Calculated properties

r²SCAN gives monoclinic Pt$_5$Se$_4$ [P2$_1$/c] a lattice constant a of 6.611 Å, a lattice constant b of 4.656 Å, a lattice constant c of 11.21 Å, a density of 12.69 g/cm³, a mean distance to the nearest neighbour of 2.448 Å and a β of the conventional cell of 101.6 °. Experiment gives it a = 6.577, b = 4.61, c = 11.122 Å (X-ray diffraction, on the paper's own axes) and a density of 13.02 g/cm³ (luberoite, calculated from X-ray cell).

PET-OMat-S (machine-learned potential) gives orthorhombic ordered Ga$_{0.75}$Al$_{0.25}$P$_{0.5}$Sb$_{0.5}$ [Pmm2] a formation energy of -0.2 eV per atom.

HSE06 predicts that a neutral palladium monovacancy (V$_{Pd}$) in tetragonal Ti$_2$PdSi$_2$ [P4/mbm] (30-atom supercell, elemental reference states) (remark: doubtful: it includes the strain energy of another functional's geometry) has a formation energy of 3.6 eV.

PBEsol predicts that a neutral oxygen monovacancy (V$_{O}$) (site 1 of 8) in monoclinic Mg$_3$Ga$_2$GeO$_8$ [Cm] (28-atom supercell, elemental reference states) has a formation energy of 4.4 eV.

HSE06 predicts that orthorhombic BaCa$_2$Au$_2$ (110) [Cmc2$_1$] (d$_{slab}$ = 8.3 Å) (remark: doubtful) has a density of states within about 0.2 eV of the Fermi level of 0.639 states/eV per atom.

BLYP gives tetragonal ordered Mg$_{0.2}$Zn$_{0.8}$Rh (110) [P4/mmm] (d$_{slab}$ = 6.4 Å) (remark: doubtful: it includes the strain energy of another functional's geometry) a surface energy of 1.3 J/m².

N12 gives antimony replacing titanium (Sb$_{Ti}$) in MAX-phase Ti$_2$GaN (1/16 substitution) (remark: doubtful: it includes the strain energy of another functional's geometry) a substitution energy of 4.6 eV.

PBEsol predicts that L21 ZrCu$_2$In (110) (d$_{slab}$ = 6.7 Å) has a density of states within about 0.2 eV of the Fermi level of 0.653 states/eV per atom.

MACE-MPA-0 (machine-learned potential) predicts that a neutral gold-on-aluminum antisite (Au$_{Al}$) in triclinic YAu$_8$Al$_4$ [P$\bar{1}$] (26-atom supercell, elemental reference states) has a formation energy of 0.8 eV.

HSE06 predicts that a (110) film of TiRu2Ge (about 8 Å thick, with Si for the outermost Ge) has a work function of 4.3 eV.

PBEsol predicts that Al substituting for Zn in LaZnPO [R-3m] (1 in 8) has a computed widest gap near the Fermi level of 1.013 eV and a computed gap between filled and empty levels of 0.000 eV. In experiments on undoped LaZnPO (phase not stated), the optical gap is 1.7 eV (direct allowed; weak absorption tail below 3 eV, assigned with bulk data and calculations, optical absorption).

PBEsol predicts that cubic ordered CuI$_{0.75}$Cl$_{0.25}$ [P$\bar{4}$3m] has a formation energy of -0.3 eV per atom.

r2SCAN+D3(BJ)+SOC gives YAu2Ga2 [I4/mmm] a density of states within about 0.4 eV of the Fermi level of 0.435 states/eV per atom.

LDA predicts that rhombohedral Ca$_2$LaBiO$_6$ [R$\bar{3}$] has a computed widest gap near the Fermi level of 2.337 eV and a computed gap between filled and empty levels of 2.337 eV.

AM05 predicts that lutetium replacing titanium (Lu$_{Ti}$) in rutile (TiO$_2$) (1/8 substitution) (remark: doubtful: it includes the strain energy of another functional's geometry) has a substitution energy of 1.4 eV.

HSE06 predicts that the (110) surface of MgSiO3 post-perovskite [Cmcm] (10.3 Å film) has a computed band gap of 5.1 eV. As measured, bulk MgSiO3 (enstatite, Pbca) has a band gap of 8.8 eV (300 K, normal-incidence specular reflectance).

TM gives a two-dimensional crystal of monoclinic TiSnSe$_4$ [C2/m] (2 ML) a work function of 5.8 eV.

r2SCANh predicts that tetragonal ordered Si$_{0.5}$Ge$_{0.5}$ [P$\bar{4}$m2] has a computed widest gap near the Fermi level of 1.024 eV and a computed gap between filled and empty levels of 1.024 eV. Experiment gives Si0.5Ge0.5 (alloy, amorphous) an optical gap of 1.45 eV (film, hydrogenated a-Si,Ge:H, about 50 at.% Ge, glow discharge, Tauc plot).

BLYP predicts that silicon replacing gallium (Si$_{Ga}$) (4-fold site) in orthorhombic Ca$_2$TaIr$_4$Ga$_3$ [C222] (1/9 substitution) (remark: doubtful: it includes the strain energy of another functional's geometry) has a substitution energy of -0.5 eV.

r²SCAN predicts that a neutral C vacancy in a sheet of Ti2CF2 (45-atom cell) has a height between the outermost atoms of 4.780 Å, a mean outward shift of the defect site's first shell of neighbours of 0.025 Å and a largest shift of a host atom of 0.044 Å.

HSE06 predicts that tetragonal Rh$_2$NiAl$_3$ (110) [P4/mmm] (d$_{slab}$ = 8.4 Å) has a computed band gap of 0.0 eV.

PBEsol predicts that tetragonal KCuH$_2$ [I$\bar{4}$2d] has an electron effective mass of 0.40 electron masses.

MACE-MPA-0 (machine-learned potential) gives orthorhombic ordered La$_2$Cu$_4$GeSb$_{0.5}$P$_{2.5}$ [Fmm2] a bulk modulus of 90 GPa.

r²SCAN gives triclinic ordered Cs$_{0.5}$K$_{0.125}$Rb$_{0.375}$CdSb$_{0.5}$As$_{0.5}$ [P1] an energy of mixing from CsRbCd2SbAs and CsKCd2SbAs in the P1 structure of 0.199 meV/atom.